When RbLaO2 in R-3m, no. 166 is calculated with PET-OMAD-S (machine-learned potential), the V/N is 19.2 Å³/atom. When it is measured, the volume is 19.82 Å³/atom (diffraction). We ran HSE06 hybrid DFT on MgCu4In in F-43m and found that its V/N is 14.7 Å³/atom. When CaCuAl in P4/nmm, no. 129 is calculated with r2SCAN meta-GGA, the V/N is 20.7 Å³/atom. When GeSi5 in I-4m2 (-2.4% uniaxial strain along [001]) is calculated with PET-OMat-S (machine-learned potential), the V/N is 20.6 Å³/atom. We ran rVV10 on CdI2-type silicon(IV) sulfide (under uniaxial strain of -1% in the [11-20] direction) and found that its V/N is 18.6 Å³/atom. When unstrained SiS2 (I-42d) is measured, the volume is 21.34 Å³/atom (diffraction). We ran PET-OMat-S (machine-learned potential) on Ga2AlPAs2 in I-4m2, no. 119 (2 GPa) and found that its V/N is 22.1 Å³/atom. We ran r2SCAN meta-GGA on CdHg3Te4 in Amm2 and found that its V/N is 35.5 Å³/atom. When trilithium nitride (Li3N) in Pm-3m, no. 221 (under uniaxial strain of +1% in the [001] direction) is calculated with PET-MAD-S 1.6 (machine-learned potential), the V/N is 14.6 Å³/atom. In the lab, unstrained Li3N (P6/mmm) shows a volume of 11.36 Å³/atom (diffraction).